Computed values

With Stillinger-Weber (force field), we obtain for ZnHg₃Te₄ (P-43m) a cell volume per atom of 32.3 A^3/atom.
With DFT-PBE, we obtain for CaZn₂As₂ (P-3m1) a cell volume per atom of 21.4 A^3/atom. In the lab, it shows a volume of 21.03 Å³/atom (diffraction).
Calculations on TiTaSi4 (P21/m) with WC yield a cell volume per atom of 14.4 A^3/atom.
Calculations on Ti3NiSi4 (Pm) with DFT (LDA) yield a cell volume per atom of 13.5 A^3/atom.
Calculations on Li2Ag2Sn2SbAs3 (Fmm2) with PBE+D3 yield a cell volume per atom of 24.1 A^3/atom.
With DFT-PBE, we obtain for Mg₃CdO₄ (C2/m) a cell volume per atom of 10.6 A^3/atom.
With DFT-PBE, we obtain for CdI2-type IrTe₂ a cell volume per atom of 25.1 A^3/atom. In the lab, IrTe2 (C2) shows a volume of 23.77 Å³/atom (100 K, diffraction).
With PET-OMat-S+D3(BJ) (machine-learned potential), we obtain for LaNbN₂Cl₂ (R3m) a cell volume per atom of 18.9 A^3/atom.
Calculations on zincblende GaP (F-43m) with PBE+D4 yield a cell volume per atom of 20.0 A^3/atom. Experiment gives GaP (F-43m) a volume of 20.24 Å³/atom (diffraction).
With MACE-MPA-0 (machine-learned potential), we obtain for beta-Mn2V2O7 (C2/m) a cell volume per atom of 13.5 A^3/atom. In the lab, Mn2V2O7 (C2/m) shows a volume of 12.85 Å³/atom (diffraction).
With PW91, we obtain for BaPb₃S₂O₁₀ (Cm) a cell volume per atom of 17.1 A^3/atom.
Calculations on Ta₂MoSiN₂ (Amm2) with DFT-PBE yield a cell volume per atom of 13.4 A^3/atom.
Calculations on Ag₂CeAs₂ (P-3m1) with DFT-PBE yield a cell volume per atom of 22.4 A^3/atom.
With PET-OMat-S (machine-learned potential), we obtain for half-Heusler ZrPdSn a cell volume per atom of 21.7 A^3/atom. In the lab, it shows a volume of 21.05 Å³/atom (diffraction).
With DFT-PBEsol, we obtain for zincblende AlP a cell volume per atom of 20.4 A^3/atom.
Calculations on BaGaAu4 (P6/mmm) with DFT-PBEsol yield a cell volume per atom of 22.9 A^3/atom.
With PET-MAD-S 1.6 (machine-learned potential), we obtain for NaCl-type LuN a cell volume per atom of 13.1 A^3/atom. Experimentally, it has a volume of 13.53 Å³/atom (diffraction).
Calculations on wurtzite CdS (P63mc) with DFT-PBEsol yield a cell volume per atom of 24.6 A^3/atom. In the lab, it shows a volume of 25.12 Å³/atom (diffraction).
With DFT-r2SCAN, we obtain for antifluorite K₂Se a cell volume per atom of 37.8 A^3/atom. In experiments on it, the volume is 37.69 Å³/atom (diffraction).
With DFT-PBEsol, we obtain for TiNbO4 (I-4m2) a cell volume per atom of 12.1 A^3/atom.
Calculations on HfSeTe (P3m1) with rev-vdW-DF2 yield a cell volume per atom of 28.1 A^3/atom.
With PET-OMat-S (machine-learned potential), we obtain for Hf2Ni8AsP3 (Amm2) a cell volume per atom of 12.4 A^3/atom.
Calculations on BSb (F-43m) with PET-OMat-S+D3(BJ) (machine-learned potential) yield a cell volume per atom of 17.8 A^3/atom.
Calculations on zincblende AlSb with DFT-PBE yield a cell volume per atom of 30.3 A^3/atom. Experimentally, it has a volume of 28.86 Å³/atom (diffraction).